Computed values

We ran PBEsol on B2 PdCu (Pm-3m) and found that its computed band gap is 0.0 eV. As measured, it has a band gap of 0 eV (metallic, no gap).

When Si2CO6 (#21) is calculated with PBE, the computed band gap is 5.9 eV.